Volume: theory against experiment

Ag2Te (P21/c). Calculations give 25.56 Å³/atom with HSE and 26.06 Å³/atom with GGA-PBE. Experiment gives 22.56 Å³/atom (297 K, diffraction).

C22H24S2 (P-1). Calculations give 9.368 Å³/atom with HSE06+D3, 9.201 Å³/atom with r²SCAN+D4, 8.77 Å³/atom with PET-OMAD-S+D3(BJ) (machine-learned potential), 9.03 Å³/atom with r²SCAN+rVV10 and 9.063 Å³/atom with rVV10. In the lab it is 9.79 Å³/atom (300 K, diffraction).

Cu2V2O7 (Fdd2). Calculations give 12.77 Å³/atom with r²SCAN, 13.03 Å³/atom with HSE, 12.72 Å³/atom with r²SCANh and 12.83 Å³/atom with r²SCAN+U. Measurements give 12.67 Å³/atom (diffraction) and 12.71 Å³/atom (diffraction).

C11H19N3O3 (P1). Calculations give 8.23 Å³/atom with r²SCAN+rVV10. Measurements give 8.81 Å³/atom (160 K, diffraction).

CoH6C4O6 (P21/c). Calculations give 8.71 Å³/atom with r²SCAN+U+rVV10 and 8.61 Å³/atom with r²SCAN+rVV10. In the lab it is 10.03 Å³/atom (293 K, diffraction).

Pr3Si2S8Br (C2/c). Calculations give 23.98 Å³/atom with r²SCAN and 23.59 Å³/atom with r²SCAN+rVV10. In the lab it is 23.20 Å³/atom (diffraction).

hexagonal WO3 (P6/mmm). Calculations give 14.77 Å³/atom with HSE, 14.93 Å³/atom with r²SCAN, 14.79 Å³/atom with DFT-LDA, 14.99 Å³/atom with GGA-PBEsol and 14.9 Å³/atom with LDA+U. Measurements give 14.99 Å³/atom (diffraction).

PuNi5 (P6/mmm). Calculations give 12.52 Å³/atom with DFT-LDA, 12.93 Å³/atom with GGA-PBEsol, 13.67 Å³/atom with MACE-MPA-0 (machine-learned potential), 13.41 Å³/atom with PET-OMat-S (machine-learned potential) and 13.32 Å³/atom with r²SCAN. Experiment gives 13.62 Å³/atom (diffraction).

La2Ti2O7 (P21). Calculations give 12.12 Å³/atom with DFT-LDA, 12.66 Å³/atom with PBE0, 12.73 Å³/atom with r²SCAN, 12.48 Å³/atom with GGA-PBEsol and 13.01 Å³/atom with GGA-PBE. Experiment gives 12.65 Å³/atom (diffraction).

C8H6O6Pb (P-1). Calculations give 9.72 Å³/atom with r²SCAN+rVV10. In the lab it is 10.35 Å³/atom (293 K, diffraction).

C6H13Cl2NO5 (P21). Calculations give 9.13 Å³/atom with r²SCAN+rVV10. In the lab it is 9.63 Å³/atom (293 K, diffraction).

BaEr2Si3O10 (P21/m). Calculations give 13.34 Å³/atom with r²SCAN. Experiment gives 13.44 Å³/atom (diffraction).

TlBiP2Se6 (P21/c). Calculations give 26.72 Å³/atom with r²SCAN+rVV10. Measurements give 26.17 Å³/atom (293 K, diffraction) and 26.36 Å³/atom (273 K, diffraction).

C7H8N2O4S (P-1). Calculations give 9.47 Å³/atom with r²SCAN+rVV10. In the lab it is 10.25 Å³/atom (299 K, diffraction).

C5H12N2O (C2/c). Calculations give 7.49 Å³/atom with r²SCAN+rVV10. Experiment gives 8.28 Å³/atom (200 K, diffraction).

Rb2MnP2S6 (P21/c). Calculations give 27.27 Å³/atom with HSE, 26.31 Å³/atom with r²SCAN, 25.23 Å³/atom with r²SCAN+rVV10, 27.42 Å³/atom with MACE-MPA-0 (machine-learned potential) and 25.13 Å³/atom with GGA-PBEsol. Measurements give 25.81 Å³/atom (293 K, diffraction).